With r2SCAN meta-GGA, we obtain for TiPt7 (Fm-3m) a volume of 15.2 Å³/atom.

Calculations on tetragonal silver indium selenide (+1% (110) biaxial strain) with DFT (PBEsol) yield a volume of 27.6 Å³/atom. Measurements on unstrained AgInSe2 (I-42d) find a volume of 27.00 Å³/atom (diffraction).

With r2SCAN meta-GGA, we obtain for MoNbAs3 (C2/m, #12) (-1.6% (100) biaxial strain) a volume of 18.0 Å³/atom.

With r2SCAN meta-GGA, we obtain for Ba2CaAu (Pmmn, #59) (-0.8% (100) biaxial strain) a volume of 44.4 Å³/atom.

Calculations on Sc3Ni2Ag (P4/mmm, #123) (-2.4% (100) biaxial strain) with r2SCAN meta-GGA yield a volume of 16.7 Å³/atom.

With HSE06 hybrid DFT, we obtain for ordered Al0.75Ga0.25O (C2, #5) (-1% (001) biaxial strain) a volume of 12.6 Å³/atom.

Calculations on MnNi2 (Immm, #71) with BEEF-vdW (remark: not the ground state; doubtful: it relaxed to a cell whose proportions differ from the given one's by over 8%) yield a volume of 11.9 Å³/atom.

Calculations on CuCN (P6mm) (+1.2% biaxial strain in the (11-20) plane) with PET-OMat-S+D3(BJ) (machine-learned potential) yield a volume of 14.5 Å³/atom.

Calculations on antimony trioxide (R-3c, #167) with r²SCAN-L yield a volume of 15.7 Å³/atom. As measured, Sb2O3 (Fd-3m) has a volume of 17.10 Å³/atom (diffraction).

Calculations on W2InC (P63/mmc, #194) with DFT (PBEsol) yield a volume of 14.4 Å³/atom.

With DFT (PBEsol), we obtain for Nb2Ti3V4 (P-3m1, #164) a volume of 15.2 Å³/atom.

Calculations on HfWSi2C4 (P3m1, #156) (P3m1-ordered, unlike-pair fraction 20%) with r2SCAN meta-GGA yield a volume of 12.3 Å³/atom.

With EAM (force field), we obtain for Mo7Pt (P4/mmm, #123) a volume of 15.7 Å³/atom.

With HSE06+D3, we obtain for C7H5NO5 (P-1) a volume of 9.9 Å³/atom. When it is measured, the volume is 10.21 Å³/atom (298 K, diffraction).

With r2SCAN meta-GGA, we obtain for CaCdCu4O6 (Pmm2, #25) (+1% (001) biaxial strain) a volume of 12.1 Å³/atom.

With r2SCAN meta-GGA, we obtain for Sc2Ni6B (Fm-3m, #225) ([110] axis strained uniaxially by +1.6%) a volume of 11.8 Å³/atom.

With MACE-MPA-0 (machine-learned potential), we obtain for MgMnCoPt (P-42m, #111) a volume of 14.0 Å³/atom.

Calculations on Rh4LiGaGe2 (P4/mmm, #123) with vdW-DF3-opt2 yield a volume of 13.3 Å³/atom.

With optB88-vdW, we obtain for SrAg2Si2 (I4/mmm, #139) (-2% (001) biaxial strain) a volume of 20.3 Å³/atom. In experiments on unstrained SrAg2Si2 (I4/mmm), the volume is 20.11 Å³/atom (diffraction).

With BEEF-vdW, we obtain for NaLiTiTeO6 (R3, #146) a volume of 12.5 Å³/atom.

With DFT (PBEsol), we obtain for V6Ru7 (R-3m, #166) ([0001] axis strained uniaxially by +0.75%) a volume of 13.2 Å³/atom.

With r²SCAN+D3(BJ), we obtain for 4Hb-tantalum disulfide a volume of 19.2 Å³/atom. In experiments on TaS2 (Fmm2), the volume is 35.06 Å³/atom (diffraction).

With DFT (PBEsol), we obtain for Ti2NbSb (Ama2, #40) (-2.25% (001) biaxial strain) a volume of 17.0 Å³/atom.

Calculations on Ag2ScAlSTe3 (P1) with DFT (PBEsol) yield a volume of 28.4 Å³/atom.

Calculations on titanium nitride (F-43m, #216) with MACE-MPA-0 (machine-learned potential) yield a volume of 11.8 Å³/atom. Measurements on TiN (Fm-3m) find a volume of 9.49 Å³/atom (diffraction).

With rev-vdW-DF2, we obtain for SnMo2Se8 (P-3m1, #164) a volume of 29.3 Å³/atom.

With r2SCAN meta-GGA, we obtain for LaSc6InN8 (C2/m, #12) a volume of 12.6 Å³/atom.

Calculations on ordered HfSi1.5Ge0.5 (Amm2, #38) with PET-OMAD-S (machine-learned potential) yield a volume of 16.3 Å³/atom.

Calculations on SnSSe (Pbcm, #57) with PET-OMat-S+D3(BJ) (machine-learned potential) yield a volume of 30.2 Å³/atom.

With optB88-vdW, we obtain for Ag5Al2 (I4/mmm, #139) a volume of 16.9 Å³/atom.

With PET-OMAD-S (machine-learned potential), we obtain for Ta2W3 (R-3m, #166) a volume of 16.4 Å³/atom.

Calculations on La2Ir3CuGa4 (P-4m2, #115) (-2% (110) biaxial strain) with PET-OMAD-S (machine-learned potential) yield a volume of 18.4 Å³/atom.